DFT results

| Compound | Symmetry | System | Method | Remark | Result | measured |
|---|---|---|---|---|---|---|
| ZrSi4Ge5 | I-4m2 | - | DFT (PBEsol) | - | formation energy 0.2 eV per atom | - |
| Zr2S2SeTe | - | sheet, on the lattice of Mo2S2SeTe | DFT (LDA) | doubtful | work function 4.8 eV | - |
| VHfO₄ | Cmmm | fixed TiVO₄ cell | BLYP | - | density of states within about 0.2 eV of the Fermi level 0.591 states/eV per atom; spin polarisation near the Fermi level 99.99 %; largest spin moment on one atom 0.961 μB | - |
| SnReS4 | P-6m2 | - | PBE+D3(BJ) | - | density 6.106 g/cm³; mean distance to the nearest neighbour 2.494 Å; lattice constant a 3.415 Å; lattice constant c 11.66 Å; mean distance from the Sn site to its 6 nearest neighbours 2.566 Å | - |
| Si5GeSb8 | Pm | - | DFT (r2SCAN) | doubtful: it includes the strain energy of another functional's geometry | formation energy 0.4 eV per atom | - |
| sinoite (Si₂N₂O) | - | -4.5% (001) biaxial strain, out-of-plane dimension fixed | DFT (PBEsol) | without LO-TO splitting | highest zone-center phonon 1072 cm⁻¹ | - |
| MgBe₃S₂Te₂ | R3m | - | vdW-DF-cx | - | electron effective mass 0.41 electron masses | - |
| Mo4AlC3 | P63/mmc | -1.5% uniaxial strain along [11-20] | PET-OMAD-S (machine-learned potential) | - | energy relative to the unstrained cell 1.776 meV/atom; uniaxial stress, positive in tension -3.175 GPa | - |
| rock-salt ZrN | Fm-3m | - | DFT (PBE) | - | bulk modulus 254 GPa | bulk modulus 248 GPa |
| Sn₂CuAu | Pnnm | ε_[010] = +2%, uniaxial | DFT (LDA) | - | density of states within about 0.2 eV of the Fermi level 0.330 states/eV per atom | - |
| Ga4TeSeS2 | Pm | - | DFT (PBEsol) | - | electron effective mass 0.31 electron masses | - |
| Ga₄InP₃As₂ | R3m | +2% (101̄0) biaxial strain, out-of-plane dimension fixed | DFT (PBEsol) | - | mean distance to the nearest neighbour 2.419 Å; shortest distance from P to its first shell of neighbours 2.380 Å; longest distance from P to its first shell of neighbours 2.516 Å | - |
| BiSeBr | Pnma | fixed BiSBr cell | rVV10 | - | hole mass (harmonic mean over directions) 0.511 m_e | - |
| TiHfO₄ | P2₁ | -1.6% equibiaxial strain in (001) | PET-OMat-S (machine-learned potential) | - | energy relative to the unstrained cell 6.834 meV/atom; mean in-plane stress, positive in tension -6.562 GPa | - |
| Al₂ZnP₂I₂ | C2 | - | MACE-MPA-0 (machine-learned potential) | - | shear modulus (Hill average) 12.57 GPa; Young's modulus (Hill average) 31.30 GPa | - |
| AlSc₂N₃ | C2/m | - | DFT (PBEsol) | - | electron effective mass 0.27 electron masses | - |
| Al₃RhCo₂ | P4/mmm | - | PET-OMat-S (machine-learned potential) | - | formation energy -0.8 eV per atom | - |
| θ-TaN | P6̄m2 | - | DFT (PBE) | without LO-TO splitting | highest zone-center phonon 530 cm⁻¹ | - |
| P | - | atomically thin sheet, in-plane strain: -0.8%, biaxial | vdW-DF-C09 | - | lowest optical phonon at the zone centre (negative if imaginary) 100.9 cm⁻¹ | - |
| Ba2PbSn3O9 | P4/mmm | +3% uniaxial strain along [100], other dimensions held | DFT (PBE) | - | energy relative to the unstrained cell 8.631 meV/atom; uniaxial stress, positive in tension 6.439 GPa | - |
| YSeH | P6̄m2 | +0.5% equibiaxial strain in (0001) | mBJ+SOC | - | hole mass (harmonic mean over directions) 0.301 m_e | - |
| InLiS₂ | P3m1 | - | DFT (PBEsol) | doubtful | static dielectric constant 10 | - |
| Al₂Nb | I4/mmm | - | DFT (PBEsol) | - | density 5.046 g/cm³; mean distance to the nearest neighbour 2.732 Å; lattice constant a 3.093 Å; lattice constant c 10.10 Å; mean distance from the Nb site to its 14 nearest neighbours 2.952 Å | - |
| W₂HfSi₆ | C222 | - | DFT (r2SCAN) | doubtful: the average over energy may be far from the value at the Fermi level itself, and can even change the other way | density of states within about 0.2 eV of the Fermi level 0.219 states/eV per atom | - |